DFT results

With DFT (PBEsol), we obtain for Ga$_2$In$_2$YN$_5$ (space group Imm2, No. 44) (remark: doubtful) a mean κ$_{lat}$ (T = 300 K) of 26.30 W/m-K and a direction-averaged lattice contribution to the thermal conductivity at 300 K with every element isotopically pure of 26.92 W/m-K.
With PET-OMAD-S (machine-learned potential), we obtain for ZnMg$_5$O$_6$ (space group P$\bar{3}$m1, No. 164) a mean κ$_{lat}$ (T = 300 K) of 12.96 W/m-K, a phonon thermal conductivity κ$_{ph}$ in the plane normal to c at 300 K of 15.37 W/m-K, a lattice thermal conductivity κ$_L$ along c at 300 K of 8.159 W/m-K and a direction-averaged lattice contribution to the thermal conductivity at 300 K with every element isotopically pure of 13.68 W/m-K.
With r2SCAN meta-GGA, we obtain for Bi$_2$O$_2$Se (bismuth oxyselenide) (space group I4/mmm, No. 139) (remark: doubtful: two programs disagree under PBEsol) a mean κ$_{lat}$ (T = 300 K) of 1.804 W/m-K, a phonon thermal conductivity κ$_{ph}$ in the plane normal to c at 300 K of 2.198 W/m-K, a lattice thermal conductivity κ$_L$ along c at 300 K of 1.017 W/m-K and a direction-averaged lattice contribution to the thermal conductivity at 300 K with every element isotopically pure of 1.810 W/m-K. As measured, it has a thermal conductivity of 1 W/(m K) (polycrystal, 295 K, measured total), a thermal conductivity of 1.74 W/(m K) (single crystal, in the basal plane, 300 K, frequency-domain thermoreflectance) and a thermal conductivity of 0.92 W/(m K) (single crystal, along c, 300 K, frequency-domain thermoreflectance).
Calculations on beta-gallium sesquioxide (space group C2/m, No. 12) ((010)-plane biaxial strain: +3%) with PET-OMAD-S (machine-learned potential) yield a mean κ$_{lat}$ (T = 300 K) of 12.26 W/m-K and a direction-averaged lattice contribution to the thermal conductivity at 300 K with every element isotopically pure of 12.36 W/m-K. In the lab, unstrained Ga2O3 (β, C2/m) shows a thermal conductivity of 21 W/(m K).
Calculations on CaSiO$_3$ (monocalcium silicate) (space group Cmcm, No. 63) with PET-MAD-S 1.6 (machine-learned potential) yield a mean κ$_{lat}$ (T = 300 K) of 24.33 W/m-K and a direction-averaged lattice contribution to the thermal conductivity at 300 K with every element isotopically pure of 24.77 W/m-K. As measured, CaSiO3 (wollastonite, P-1) has a thermal conductivity of 4.03 W/(m K) (polycrystal, 298 K, average over crystal orientations).
With r2SCAN meta-GGA, we obtain for Al$_2$GaAs$_2$Sb (space group I$\bar{4}$m2, No. 119) (at 1.5 GPa) a mean κ$_{lat}$ (T = 300 K) of 37.31 W/m-K, a phonon thermal conductivity κ$_{ph}$ in the plane normal to c at 300 K of 40.36 W/m-K and a direction-averaged lattice contribution to the thermal conductivity at 300 K with every element isotopically pure of 38.00 W/m-K.
Calculations on α-germanium(II) telluride with PET-MAD-S 1.6 (machine-learned potential) yield a mean κ$_{lat}$ (T = 300 K) of 4.054 W/m-K, a phonon thermal conductivity κ$_{ph}$ in the plane normal to c at 300 K of 4.794 W/m-K, a lattice thermal conductivity κ$_L$ along c at 300 K of 2.574 W/m-K and a direction-averaged lattice contribution to the thermal conductivity at 300 K with every element isotopically pure of 4.191 W/m-K. Experimentally, it has a thermal conductivity of 3 W/(m K) (300 K, lattice part), a thermal conductivity of 7 W/(m K) (300 K) and a thermal conductivity of 8 W/(m K) (300 K).
Calculations on Ga$_4$PAs$_3$ (space group P3m1, No. 156) with PET-OMat-S (machine-learned potential) yield a mean κ$_{lat}$ (T = 300 K) of 25.46 W/m-K, a phonon thermal conductivity κ$_{ph}$ in the plane normal to c at 300 K of 27.68 W/m-K, a lattice thermal conductivity κ$_L$ along c at 300 K of 21.03 W/m-K and a direction-averaged lattice contribution to the thermal conductivity at 300 K with every element isotopically pure of 25.94 W/m-K.
Calculations on ZnCd$_5$Te$_6$ (space group P3m1, No. 156) with PET-OMat-S (machine-learned potential) yield a mean κ$_{lat}$ (T = 300 K) of 3.642 W/m-K, a phonon thermal conductivity κ$_{ph}$ in the plane normal to c at 300 K of 3.483 W/m-K, a lattice thermal conductivity κ$_L$ along c at 300 K of 3.958 W/m-K and a direction-averaged lattice contribution to the thermal conductivity at 300 K with every element isotopically pure of 3.690 W/m-K.
Calculations on Zn$_6$HgCdTe$_8$ (space group P3m1, No. 156) with DFT (PBEsol) (remark: doubtful) yield a mean κ$_{lat}$ (T = 300 K) of 2.642 W/m-K, a phonon thermal conductivity κ$_{ph}$ in the plane normal to c at 300 K of 3.208 W/m-K, a lattice thermal conductivity κ$_L$ along c at 300 K of 1.510 W/m-K and a direction-averaged lattice contribution to the thermal conductivity at 300 K with every element isotopically pure of 2.701 W/m-K.
With PET-OMAD-S (machine-learned potential), we obtain for Zn$_2$SSe (space group P6$_3$mc, No. 186) a mean κ$_{lat}$ (T = 300 K) of 16.10 W/m-K, a phonon thermal conductivity κ$_{ph}$ in the plane normal to c at 300 K of 16.78 W/m-K, a lattice thermal conductivity κ$_L$ along c at 300 K of 14.74 W/m-K and a direction-averaged lattice contribution to the thermal conductivity at 300 K with every element isotopically pure of 16.84 W/m-K.
Calculations on rocksalt barium monotelluride with r2SCAN meta-GGA yield a mean κ$_{lat}$ (T = 300 K) of 8.520 W/m-K and a direction-averaged lattice contribution to the thermal conductivity at 300 K with every element isotopically pure of 8.822 W/m-K.